Crystal; Symmetry; System; Theory; Remark; Enthalpy of formation [eV atom⁻¹]; experiment
Cd2SnTe3; I4/mmm; -; LDA; doubtful: it includes the strain energy of another functional's geometry; -0.24; -
Cd2ClP; P3m1; nanosheet, 1 monolayer; SevenNet-0+D3(BJ) (machine-learned potential); -; -0.33; -
Ni2As; P-62m; -; PW91; -; -0.23; -
MoNW; I41md; -; PBEsol; -; -0.34; -
GeSi3Sn2; Imm2; -; optB86b-vdW; doubtful: it includes the strain energy of another functional's geometry; 0.13; -
P2SSi2; Cmc21; -; SevenNet-0 (machine-learned potential); -; -0.31; -
N3NbTa2; P-6; -; PET-OMat-S (machine-learned potential); -; -1.14; -
As2I2MoTa; Cm; -; PBE+D3(BJ); -; -0.18; -
N3TiVZr; P3m1; -; PBEsol; -; -1.61; -
As2Fe2K; I4/mmm; -; PBE; -; -0.29; -
As4Ga4InP; I-4; -; r2SCAN; doubtful: it includes the strain energy of another functional's geometry; -0.44; -
hafnium silicate; P63mc; -; MACE-MPA-0 (machine-learned potential); -; -3.19; HfSiO4 (I41/amd): formation enthalpy = -2050 kJ/mol (powder, 298 K, drop solution calorimetry)
Ge3Si5; Cm; -; PBE; -; 0.11; -
Al6GaN8Sc; F-43m; -; AM05; doubtful: it includes the strain energy of another functional's geometry; -1.37; -
VMoCoNi3; C2; -; PET-OMat-S (machine-learned potential); -; -0.12; -
ScInAlGaN4; Pm; -; RPBE; doubtful: it includes the strain energy of another functional's geometry; -0.67; -
NaYS2; R-3m; -; PBE; doubtful: it includes the strain energy of another functional's geometry; -1.89; -
chalcopyrite CuAlS2; I-42d; -; SCAN; doubtful: it includes the strain energy of another functional's geometry; -0.99; -
HfSrTe6; Amm2; -; r2SCAN+D3(BJ)-ATM; doubtful: it includes the strain energy of another functional's geometry; -0.72; -
Ta2NbAl9; C2/m; -; LDA; -; -0.37; -
Pt2GeSi; P21/m; -; BLYP; doubtful: it includes the strain energy of another functional's geometry; -0.37; -
HfN4Zr3; Imm2; -; PET-OMat-S (machine-learned potential); -; -1.77; -
ThCr2Si2-type Ir2Si2Y; -; -; r2SCAN; -; -1.18; -
baddeleyite titanium dioxide; -; -; MACE-MPA-0+D3(BJ) (machine-learned potential); -; -3.18; TiO2 (P42/mnm): formation enthalpy = -943.9 kJ/mol (298 K, CODATA review of thermochemical data)
Si3C2Sn; Cm; -; PBE; -; 0.55; -
Ba3Cl8Sr; Pm-3m; -; LDA; -; -2.96; -
BaO6SrZr2; R3m; -; r2SCAN; -; -3.57; -
zircon-type scandium phosphate; -; -; PBE; doubtful: it includes the strain energy of another functional's geometry; -2.90; -
CoRu3Si8; Pm-3m; -; LDA; -; -0.39; -
Ga5InTe6; Cm; nanosheet, 1 monolayer; r2SCAN+rVV10; doubtful: it includes the strain energy of another functional's geometry; -0.35; -
normal spinel magnesium orthostannate; -; -; r2SCAN; doubtful: it includes the strain energy of another functional's geometry; -2.47; -
Al4N6ScY; Pm; -; PBE; -; -1.21; -